DFT results

formula & symmetry & system & method & remark & volume [Å³/atom] & measured \\
\hline
gamma''-iron mononitride & - & at a pressure of 12 GPa & PBE & doubtful & 9.2 & FeN (F-43m) at ambient pressure: volume 9.99 Å³/atom (diffraction) \\
Fe2CoPt & R3m & - & PET-OMat-S (machine-learned potential) & - & 12.8 & - \\
ZrNi4Zn & F-43m & +1.6% uniaxial strain along [001] & LDA & - & 12.1 & - \\
V4AlC3 MAX phase & - & (0001)-plane biaxial strain: +3% & PBE & - & 11.0 & - \\
Pt4Co2Ge3 & Amm2 & - & PBE & - & 14.6 & - \\
Mg2AsCl & R3m & - & LAK & - & 26.8 & - \\
Tl2InBiF6 & Fm-3m & - & PBEsol & - & 20.7 & - \\
TaW2Mo2C5 & P3m1 & at a pressure of 6 GPa & r2SCAN & - & 10.4 & - \\
GaAlP2 & P3m1 & at 1.5 GPa & GFN1-xTB (tight binding) & - & 21.5 & - \\
AgLiClBr & P3m1 & +3% biaxial strain in the (10-10) plane & PET-OMAD-S (machine-learned potential) & - & 25.0 & - \\
MgIn2S2Se2 & C2 & - & PBEsol & - & 26.3 & - \\
Ni2AsSb & P-6m2 & at 4 GPa & MACE-MPA-0 (machine-learned potential) & - & 15.7 & - \\
Al4P3Sb & R3m & - & GFN1-xTB (tight binding) & - & 22.2 & - \\
NbSiO4 & I41md & - & MACE-MPA-0 (machine-learned potential) & - & 10.2 & - \\
Ta2Nb2C3Si & R3m & +0.75% uniaxial strain along [0001] & LDA & - & 12.3 & - \\
Ta2Nb2VN5 & C2/m & at a pressure of 9 GPa & PET-OMAD-S (machine-learned potential) & - & 9.9 & - \\